Simulation summary

We ran PET-OMat-S (machine-learned potential) on the (110) facet of Sn3Te (P4/mmm) (12.3 Å slab) and found that its surface energy per unit area is 0.2 J m-2.

We ran PBEsol on the (100) facet of PdAu2Zn6 (C2/m) (16.7 Å slab) and found that its surface energy per unit area is 1.3 J m-2.

When the (10-10) facet of Zr3In (P63/mmc) (10.8 Å slab) is calculated with HSE06, the work function φ is 3.3 eV.

When the Bi_{Te} defect (site 6 of 7) in Mo3VSeTe7 (P3m1) (1 out of 21) is calculated with LDA (remark: doubtful: it includes the strain energy of another functional's geometry), the substitutional energy is 1.2 eV.

Experimentally, KZn4P3 (R-3m) has a volume of 20.19 Å³/atom (200 K, diffraction). We ran MACE-MPA-0+D3(BJ) (machine-learned potential) on KZn4P3 (R-3m) and found that its cell volume per atom is 19 Å3/atom.

When a neutral Mo interstitial in MoSiC2 (R3m) (32-atom cell, from the pure elements) is calculated with r2SCAN (remark: doubtful: a reported test of magnetic order or of stability may not show what is said of it), the defect formation energy is 2.5 eV.

We ran r2SCAN on the C_{i} (q = 0) defect in Hf4Nb2Al3C3 (C2/c) (24-atom supercell) and found that its DOS within ~0.4 eV of E_F is 0.346 states/eV per atom.

We ran r2SCAN on the (101) facet of W4Rh5Zn (P4/mmm) (8.2 Å slab) and found that its average nearest-neighbor distance is 2.603 angstrom, its film thickness (nucleus to nucleus) is 7.468 angstrom and its shortest nearest-neighbor distance is 2.522 angstrom.

When Hf7TiZn2Ge2C4 (Aem2) (far pair) is calculated with MS-PBEl, the DOS within ~0.4 eV of E_F is 0.432 states/eV per atom.

We ran PET-OMAD-S (machine-learned potential) on Y5Ru4Ga (P4/mmm) and found that its Voigt–Reuss–Hill shear modulus is 40.54 GPa, its aggregate Young's modulus Y (VRH) is 106.8 GPa, its c11 is 173.8 GPa, its c12 is 65.89 GPa, its c13 is 64.70 GPa and its c33 is 143.6 GPa.

When the (100) facet of HfGaAl (P4/nmm) (3.8 Å slab) is calculated with HSE06, the work function φ is 4.1 eV.

When Si substituting for Ga in MnGa2SbO8 (Cmmm) (1 in 4) is calculated with PBEsol+DMFT, the largest long-lived d-shell local moment in the paramagnetic state is 2.949 μ_B and the largest instantaneous d-shell moment m_inst is 3.166 μ_B.

We ran HSE06 on Y4TeSSe4 (Cm) and found that its enthalpy of formation is -2.1 eV atom⁻¹.

When the I_{Cl} defect (site 1 of 3) in CsCaMnCl6 (C2) (1 out of 18) is calculated with PBEsol+DMFT, the largest long-lived d-shell local moment in the paramagnetic state is 4.197 μ_B and the largest instantaneous d-shell moment m_inst is 4.282 μ_B.

When the H_{O} defect (site 1 of 2) in CdBi2PbO6 (R3) (1 out of 24) is calculated with HSE06 (remark: doubtful: the cells may differ in a second way, such as a distortion that only some of them made, so their differences needn't come from the stated change), the lattice parameter a is 6.031 angstrom, the lattice constant c is 15.17 angstrom and the change in average atomic volume is 1.172 %.

We ran r2SCAN on the Mg_{Zr} (q = 0) defect (site 5 of 5) in Mg3HfZr12 (P4/mmm) (32-atom supercell) and found that its DOS within ~0.4 eV of E_F is 1.078 states/eV per atom.

When a sheet of Ag2TeCl6 (R-3) (2 layers) is calculated with PBEsol+D3(BJ), the calculated bandgap is 2.0 eV.

We ran HSE06 on the (11-20) facet of LaYAsSb (R3m) (8.6 Å slab) and found that its calculated bandgap is 0.3 eV.

When the In_{Ag} defect in alpha-silver gallate (1 out of 13) is calculated with HSE06, the lattice parameter a is 2.998 angstrom, the lattice constant c is 18.71 angstrom, the average distance from the dopant site to its 2 nearest neighbors is 2.269 angstrom and the change in average atomic volume is 0.816 %.

When the (11-20) surface of SrAg2Te2 (P-3m1) (9.3 Å film) is calculated with HSE06, the average nearest-neighbor distance is 2.889 angstrom, the film thickness (nucleus to nucleus) is 7.447 angstrom and the shortest nearest-neighbor distance is 2.768 angstrom.

We ran PBEsol on the W_{Rh} (q = 0) defect (site 1 of 2) in MgWRh6 (P4/mmm) (32-atom supercell) and found that its DOS within ~0.4 eV of E_F is 0.817 states/eV per atom.

When the W_{V} defect (9-fold site) in MgV4O10 (Amm2) (1 out of 12) is calculated with PBEsol, the DOS within ~0.4 eV of E_F is 0.224 states/eV per atom, the degree of spin polarisation around E_F is 74.76 %, the total spin magnetic moment of the cell is 6.998 μ_B and the max. atomic spin moment m_s is 0.667 μ_B.

We ran LDA on the Sc_{Y} (q = 0) defect (site 2 of 2) in Y2Sc4O9 (Cm) (30-site supercell, all Δμ = 0 relative to the elemental phases) (remark: doubtful: it includes the strain energy of another functional's geometry) and found that its defect formation energy is 0.3 eV.

We ran PBEsol on Mg2Sc2Zr (Fmmm) and found that its cell volume per atom is 23 Å3/atom.

When Si substituting for As in MgNi2AsO6 (R3) (1 in 4) is calculated with HSE06 (remark: doubtful: the cells may differ in a second way, such as a distortion that only some of them made, so their differences needn't come from the stated change), the substitutional energy is -4.5 eV.

We ran r2SCAN on the V_{Cr} (q = 0) defect in Cr3GaTiSe8 (R3m) (26-atom supercell) and found that its mean radial shift ⟨Δr⟩ of the defect's first neighbours (negative if inward) is 0.014 angstrom and its maximum atomic displacement in the host lattice is 0.219 angstrom.

When the Zn_{Mg} defect in MgMnSn (P4/nmm) (1 out of 8) is calculated with HSE06, the DOS within ~0.4 eV of E_F is 0.274 states/eV per atom, the degree of spin polarisation around E_F is -15.36 %, the total spin magnetic moment of the cell is 33.41 μ_B and the max. atomic spin moment m_s is 4.389 μ_B.

We ran HSE06 on the Cl_{S} defect (site 4 of 4) in Pb6SnS7 (Immm) (1 out of 14) (remark: doubtful: it includes the strain energy of another functional's geometry) and found that its substitutional energy is 0.0 eV.

We ran PET-OMAD-S (machine-learned potential) on V3MoN4 (P-6m2) and found that its c44 is 232.5 GPa, its highest zone-center phonon frequency of the computed cell is 676.7 cm⁻¹, its ΔE_mix vs. P-6m2 MoN and P-6m2 VN is -36.38 meV per atom, its polycrystalline Poisson's ratio ν (Hill average) is 0.205, its v_L (polycrystal) is 9.412 km s⁻¹ and its v_t (polycrystal) is 5.735 km s⁻¹.

When Ba2AlSiP (P-1) is calculated with PBEsol, the calculated electronic gap between occupied and empty levels is 0.140 eV.

We ran r2SCAN+D4 on the Cl_{Se} defect in CuGa2AsSe2 (I-4m2) (1 out of 10) and found that its substitutional energy is 0.9 eV.

When Se substituting for Cl in H4MnO2Cl2 (C2/m) (1 in 8) is calculated with r2SCAN (remark: not the ground state), the substitutional energy is 2.5 eV.